Computed values

Compound  Space group  System  experiment  Theory  Remark  Result
Co7In  Fm-3m  on the lattice of Rh7In  -  HSEsol  -  magnetic moment 1.7 μB/atom
LiScSeTe  P3m1  -  -  PBEsol  -  formation energy -1.3 eV/atom
InScAl3N5  R3m  on the lattice of InGaAl3N5  -  PBE0  -  calculated band gap 3.5 eV
IrCuAl2  No. 187  -  -  PBEsol  -  bulk modulus 163 GPa
Sr5Te2S2Se  No. 12  -  -  LDA  -  calculated band gap 1.6 eV
Mg2SeCl2  No. 164  -  -  PET-OMAD-S+D3(BJ) (machine-learned potential)  -  elastic constant C44 13.26 GPa; Poisson's ratio (Hill average) 0.249
LiTlGeF6  No. 149  -  -  PET-MAD-S 1.6 (machine-learned potential)  -  lowest optical phonon at the zone centre (negative if imaginary) 48.87 cm⁻¹
InAl2As3  No. 44  biaxial ε_∥ = -1.2%, (001) plane  -  GFN1-xTB (tight binding)  without LO-TO splitting  highest zone-center phonon 381 cm-1
MgMn3SeTe3  C2  -  -  LDA  -  largest spin moment on one atom 3.875 μB
HfNb2VN4  No. 156  -  -  HSE06  -  calculated band gap 0.0 eV
TaRh2Ga  No. 139  -  -  r2SCAN  -  resistivity from phonons at 300 K (in the basal plane) 92.09 μΩ cm; resistivity from phonons at 300 K (along c) 14.90 μΩ cm; electron-phonon coupling constant λ 0.277; electrons' mean free path at 300 K 9.568 nm
TaMoN2  No. 25  -  -  PBEsol  -  bulk modulus 366 GPa
PtSBr2  No. 11  biaxial ε_∥ = +2%, (100) plane  -  r2SCAN+rVV10  without LO-TO splitting  highest zone-center phonon 385 cm-1
FeSi  No. 221  biaxial ε_∥ = +2%, (110) plane  unstrained FeSi (cubic, P213): highest zone-centre phonon = 466 cm⁻¹ (single crystal, 20 K, infrared reflectivity with Kramers-Kronig analysis)  LDA  without LO-TO splitting  highest zone-center phonon 355 cm-1
InAl6Sb3As4  C2/m  -  -  PBEsol  -  volume 21 Å³/atom
LuZrZn6  No. 187  -  -  PBEsol  -  formation energy -0.3 eV/atom